When TiMoN<sub>2</sub> in No. 187 is calculated with GGA-PBEsol (remark: without LO-TO splitting), the highest zone-center phonon frequency is 604 cm-1.
When ordered In<sub>0.5</sub>Ga<sub>0.5</sub>N in No. 115 (uniaxially strained by +1% along [100]) is calculated with GGA-PBEsol, the volume is 13.4 Å³/atom.
We ran mBJ on Mg<sub>4</sub>Zn<sub>3</sub>O<sub>7</sub> in No. 160 and found that its hole mass (harmonic mean over directions) is 1.617 m_e.
We ran PET-OMat-S (machine-learned potential) on YGa<sub>2</sub>Al<sub>3</sub>N<sub>6</sub> in No. 156 (remark: doubtful: the cell is unstable against strain in DFT) and found that its shear modulus (Hill average) is 38.91 GPa, its Young's modulus (Hill average) is 107.8 GPa, its elastic constant C11 is 289.5 GPa, its elastic constant C12 is 93.25 GPa, its elastic constant C13 is 82.14 GPa and its elastic constant C33 is 321.6 GPa.
We ran r²SCAN on CsNdTe<sub>2</sub> in No. 166 (remark: not the ground state) and found that its net magnetic moment is 0.75 μB/atom.
We ran PW91 on Co in Fm-3m (spins ferromagnetic) and found that its volume is 10.9 Å³/atom. Experimentally, Co (Fm-3m) has a volume of 11.17 Å³/atom (diffraction).
When ordered ZnS<sub>0.5</sub>Se<sub>0.5</sub> in No. 186 is calculated with LAK (remark: doubtful: it includes the strain energy of another functional's geometry), the formation energy is -0.98 eV/atom.
We ran MEAM (force field) on LiMg<sub>7</sub> in No. 187 (-0.5% equibiaxial strain in (0001)) and found that its volume is 22.6 Å³/atom.
When Ni in Fm-3m is calculated with SevenNet-0 (machine-learned potential), the bulk modulus is 225 GPa. Experiment gives it a bulk modulus of 180 GPa (fcc).
We ran GGA-PBE on ordered Mg<sub>0.5</sub>Zn<sub>0.5</sub>O in No. 166 (-2.4% equibiaxial strain in (0001)) and found that its theoretical band gap is 2.54 eV. In the lab, Mg0.5Zn0.5O (alloy, P63mc) shows a band gap of 4.5 eV (film).
We ran GGA-PBEsol on ScCu<sub>2</sub>GaO<sub>4</sub> in No. 164 ((0001)-plane biaxial strain: +3%, cell clamped out of plane) and found that its energy relative to the unstrained cell is 17.51 meV/atom and its mean in-plane stress, positive in tension is 7.818 GPa.
When B<sub>2</sub>NP in No. 25 (at 1 GPa) is calculated with rev-vdW-DF2 (remark: doubtful), the hole mass (harmonic mean over directions) is 0.477 m_e.
When In<sub>2</sub>GeSiO<sub>7</sub> in No. 8 (+2.4% equibiaxial strain in (001)) is calculated with PBE+D3 (remark: doubtful), the hole mass (harmonic mean over directions) is 1.607 m_e.
When Mg<sub>2</sub>HgS<sub>3</sub> in No. 156 is calculated with MACE-MPA-0 (machine-learned potential), the bulk modulus is 54 GPa.
When NaNbO<sub>3</sub> in No. 99 is calculated with GGA-PBEsol, the formation energy is -2.55 eV/atom. Measurements on NaNbO3 (rhombic, Pbcm) find a formation enthalpy of -1325 kJ/mol (298 K).
When ZrSiC2 in P3m1 is calculated with PET-OMat-S (machine-learned potential), the lowest optical phonon at the zone centre (negative if imaginary) is 47.50 cm⁻¹.
When In<sub>4</sub>Al<sub>2</sub>B<sub>2</sub>Sb<sub>3</sub>As<sub>5</sub> in No. 5 is calculated with PET-OMAD-S+D3(BJ) (machine-learned potential) (remark: without LO-TO splitting), the highest zone-center phonon frequency is 567 cm-1.
We ran r2SCAN+rVV10 on ordered SnS<sub>1.5</sub>Se<sub>0.5</sub> in No. 8 (ordering with Cm symmetry, 33% of pairs unlike) and found that its formation energy is -0.56 eV/atom.
We ran MACE-MPA-0+D3(BJ) (machine-learned potential) on Cd<sub>3</sub>S<sub>3</sub>O<sub>10</sub> in No. 4 and found that its bulk modulus is 52 GPa.
When O3-type NaCrS<sub>2</sub> is calculated with GGA-PBE, the density is 3.195 g/cm³, the mean distance to the nearest neighbour is 2.540 Å, the lattice constant a is 3.588 Å, the lattice constant c is 19.45 Å and the mean distance from the S site to its 3 nearest neighbours is 2.435 Å. Measurements on it find a density of 3.3 g/cm³ (caswellsilverite, calculated from cell, X-ray) and a = 3.55, c = 19.5 Å (caswellsilverite).
When PdSeO4 in C2/c (+3.6% shear strain between [100] and [010]) is calculated with PBE0@PBE (remark: doubtful: the step to a band edge, which was taken from another method's bands, may not hold here), the theoretical band gap is 3.85 eV.
When InScO<sub>3</sub> in No. 156 is calculated with PBE0, the theoretical band gap is 4.09 eV.
We ran GGA-PBEsol on NiAgIn2 in C2/m and found that its volume is 19.3 Å³/atom.
We ran revPBE on Pd4GeSi in P-6m2 (at 6 GPa) and found that its density of states within about 0.2 eV of the Fermi level is 0.437 states/eV per atom.
We ran HSEsol on Ba<sub>4</sub>FeNiO<sub>8</sub> in No. 7 ((001)-plane biaxial strain: +2.25%, cell clamped out of plane) and found that its net magnetic moment is 0.43 μB/atom.
We ran r2SCAN+D4 on a sheet of BN (remark: without LO-TO splitting) and found that its highest zone-center phonon frequency is 1373 cm-1.
When NbTi<sub>3</sub>O<sub>8</sub> in No. 21 is calculated with DFT-LDA, the largest spin moment on one atom is 0.000 μB.
When ordered PtGe<sub>0.5</sub>Si<sub>0.5</sub> in No. 31 (-1% equibiaxial strain in (010)) is calculated with GGA-PBEsol, the longest distance from Pt to its first shell of neighbours is 3.109 Å and the strain normal to the (010) plane is 1.239 %.
We ran TPSS on NbWCN in No. 51 and found that its density of states within about 0.2 eV of the Fermi level is 0.233 states/eV per atom.
When Hf<sub>3</sub>Co<sub>4</sub>Ni<sub>2</sub>Si<sub>6</sub> in No. 12 is calculated with GGA-PBEsol, the volume is 13.0 Å³/atom.
We ran GGA-PBEsol on VNbO<sub>4</sub> in No. 119 (antiferromagnetic order between adjacent (110) planes) and found that its density is 4.901 g/cm³ and its mean distance to the nearest neighbour is 1.971 Å.
We ran PET-OMat-S (machine-learned potential) on Fe<sub>2</sub>Co<sub>3</sub>Pt in No. 65 (-0.8% equibiaxial strain in (100)) and found that its energy relative to the unstrained cell is 1.890 meV/atom and its mean in-plane stress, positive in tension is -3.142 GPa.